At the revTPSS level, N3 Nb2 Ti1 (P2/m) (remark: doubtful: it includes the strain energy of another functional's geometry) shows a ΔHf of -1.33 eV atom⁻¹. At the DFT (LDA) level, GaAlN2 (P3m1) (remark: doubtful: it includes the strain energy of another functional's geometry) shows a ΔHf of -1.28 eV atom⁻¹. At the MACE-MPA-0+D3(BJ) (machine-learned potential) level, Cs2 N2 Se1 Zn3 (P6/mmm) shows a ΔHf of -0.11 eV atom⁻¹. According to SevenNet-0 (machine-learned potential), LaYTi2O6 (P4/mmm) has a ΔHf of -3.11 eV atom⁻¹. At the DFT-r2SCAN level, GaBP2 (P-4m2) (remark: doubtful: it includes the strain energy of another functional's geometry) shows a ΔHf of -0.25 eV atom⁻¹. At the r2SCAN+rVV10 level, W2Ta2Se7Te (P3m1) (remark: doubtful: it includes the strain energy of another functional's geometry) shows a ΔHf of -0.68 eV atom⁻¹. According to DFT-r2SCAN, cubic PbTiO3 (relaxed from Pm-3m) has a ΔHf of -2.56 eV atom⁻¹. As measured, PbTiO3 (macedonite, P4mm) has a formation enthalpy of -1198.7 kJ/mol (298.15 K). According to PET-OMat-S+D3(BJ) (machine-learned potential), Mo1 Se1 Te1 (P3m1) has a ΔHf of -0.46 eV atom⁻¹. According to DFT-r2SCAN, Al1 In3 N6 Sc2 (Fmmm) (ordered Fmmm structure with 67% unlike-atom pairs) has a ΔHf of -0.83 eV atom⁻¹. According to DFT-PBE, Hf3 Pt2 Si3 (Cmcm) has a ΔHf of -1.00 eV atom⁻¹. At the PBE+U level, natisite-type Li2VSiO5 shows a ΔHf of -2.77 eV atom⁻¹. At the DFT-r2SCAN level, Ba2 Bi1 Nb1 O6 (Fm-3m) (remark: doubtful: it includes the strain energy of another functional's geometry) shows a ΔHf of -2.71 eV atom⁻¹. According to DFT-r2SCAN, Li6O2ClI (P4/mmm) (remark: doubtful: it includes the strain energy of another functional's geometry) has a ΔHf of -1.86 eV atom⁻¹. According to DFT (LDA), Al1 B5 N6 (P-6m2) (remark: doubtful: it includes the strain energy of another functional's geometry) has a ΔHf of -1.20 eV atom⁻¹. According to MACE-MPA-0+D3(BJ) (machine-learned potential), O9 Pb3 Sn1 Ti2 (Cmmm) has a ΔHf of -2.20 eV atom⁻¹. At the PBE+D3(BJ) level, Ag2In2SeTe3 (Pm) (Pm order with 50% unlike pairs) (remark: doubtful: it includes the strain energy of another functional's geometry) shows a ΔHf of -0.17 eV atom⁻¹. According to MACE-MPA-0 (machine-learned potential), Ge4 Mo1 Ti3 (R3) has a ΔHf of -0.44 eV atom⁻¹. At the DFT-PBE level, Al1 Cd1 (Pm-3m) (remark: doubtful: it includes the strain energy of another functional's geometry) shows a ΔHf of 0.25 eV atom⁻¹. According to DFT (LDA), Hf1 O4 Si1 (P321) (remark: doubtful: it includes the strain energy of another functional's geometry) has a ΔHf of -3.30 eV atom⁻¹. Experiment gives Hf1 O4 Si1 (I41/amd) a formation enthalpy of -2050 kJ/mol (powder, 298 K, drop solution calorimetry). According to DFT-PBE, InGaP2 (P3m1) has a ΔHf of -0.33 eV atom⁻¹. According to PET-OMat-S (machine-learned potential), Sc3HfCu8 (R3m) has a ΔHf of -0.17 eV atom⁻¹. At the PET-MAD-S 1.6 (machine-learned potential) level, As1 Ba1 Bi1 Hf1 (R3m) shows a ΔHf of -0.98 eV atom⁻¹. At the DFT-r2SCAN level, C4 Mo3 Si1 (P-43m) (remark: doubtful: it includes the strain energy of another functional's geometry) shows a ΔHf of 0.39 eV atom⁻¹. At the PW91 level, hexagonal TaSi2 (remark: doubtful: it includes the strain energy of another functional's geometry) shows a ΔHf of -0.42 eV atom⁻¹. Experimentally, it has a formation enthalpy of -28 kcal/mol (298 K). According to revPBE+D3(BJ), Ag1 Ca2 Sn1 (Amm2) (remark: doubtful: it includes the strain energy of another functional's geometry) has a ΔHf of -0.49 eV atom⁻¹. At the PET-OMAD-S (machine-learned potential) level, C1 Ge2 Si4 (Cm) shows a ΔHf of 0.17 eV atom⁻¹. At the PBEsol+D3 level, cubic perovskite LaAlO3 (remark: doubtful: it includes the strain energy of another functional's geometry) shows a ΔHf of -3.65 eV atom⁻¹. When La2Al2O6 (R-3c) is measured, the formation enthalpy is -3588 kJ/mol (298 K). At the PET-OMat-S (machine-learned potential) level, rhombohedral Bi2Te3 shows a ΔHf of 0.06 eV atom⁻¹. Measurements on it find a formation enthalpy of -79.1 kJ/mol (at 298 K, by electromotive force measurements). At the DFT-PBE level, rock-salt LuS (Fm-3m) shows a ΔHf of -1.87 eV atom⁻¹. In experiments on it, the formation enthalpy is -416.6 kJ/mol, or -2.159 eV/atom (powder, 298 K, Knudsen effusion mass spectrometry with Gibbs-Duhem integration). According to AM05, Ni1 Rb2 Te2 (Immm) has a ΔHf of -0.61 eV atom⁻¹. According to SevenNet-0 (machine-learned potential), Al2 Ga1 In1 O6 (Cm) has a ΔHf of -2.36 eV atom⁻¹. At the DFT-r2SCAN level, HfTiV2O8 (P2) (remark: doubtful: it includes the strain energy of another functional's geometry) shows a ΔHf of -3.08 eV atom⁻¹.